Simulation summary

Crystal  Symmetry  Case  Method  Mean atomic volume [Å³ per atom]  measured
Sc₄InN₅  R3̄m  (0001)-plane biaxial strain: -2%  MACE-MPA-0 (machine-learned potential)  11.5  -
HfSi5N8  I-4  +0.8% uniaxial strain along [001]  GFN1-xTB (tight binding)  11.1  -
SnSi7  R3  -  WC  19.3  -
rock-salt NaF  Fm3̄m  -  DFT (PBEsol)  12.5  volume 12.49 Å³/atom (341 K, diffraction)
Pt₃TeO₆  R3  -  DFT (r2SCAN)  13.3  -
RhIrO₄  Cmmm  -  DFT (PBE)  10.8  -
ZrTiMo₂Si₄  Pmm2  -  PET-OMat-S (machine-learned potential)  15.7  -
In₂GaAlN₄  Pm  (010)-plane biaxial strain: +3%  DFT (r2SCAN)  13.6  -
WNbS₂Se₂  P3m1  -  rev-vdW-DF2  19.9  -
Na2La2Si3O10  I4/mmm  -1.6% biaxial strain in the (001) plane  DFT (r2SCAN)  10.6  -
GaIn₃N₄  P3m1  -  SCAN  14.5  -
SrCaAsI  Pmm2  -  PET-OMat-S+D3(BJ) (machine-learned potential)  43.4  -
SnGe₂O₆  C222  P = 2.5 GPa  MACE-MPA-0 (machine-learned potential)  18.1  -
CdGe₂Cl₆  P3̄m1  -  r²SCAN+rVV10  25.0  -
NbMoS3Se  P3m1  at 1.5 GPa  r²SCAN+D3(BJ)  18.7  -
Co₄NiSi₁₀  R3̄m  (101̄0)-plane biaxial strain: +2.4%  PET-OMAD-S (machine-learned potential)  12.9  -
luzonite-type Ga₃InN₄  -  -  DFT (PBEsol)  12.3  -
orthorhombic TiNiSi  -  (001)-plane biaxial strain: +1%  DFT (PBE)  13.4  unstrained TiNiSi (Pnma): volume 13.19 Å³/atom (diffraction)
CsRbCd₂F₆  Fm3̄m  -  DFT (PBE)  18.6  -
ZnTe  P6₃mc  -  DFT (PBEsol)  28.0  ZnTe (F-43m): volume 28.22 Å³/atom (diffraction)
Al2Ru  Fm-3m  -  r²SCAN+rVV10  16.4  -
Ge3SiO8  C2/m  -  LAK  9.0  -
TiO₂  Pnma  (001)-plane biaxial strain: -3%  DFT (PBEsol)  16.2  unstrained TiO2 (P42/mnm): volume 10.38 Å³/atom (diffraction)
Ruddlesden-Popper Ba₂ZrO₄  -  -  CHGNet 0.3.0 (machine-learned potential)  17.6  volume 17.16 Å³/atom (diffraction)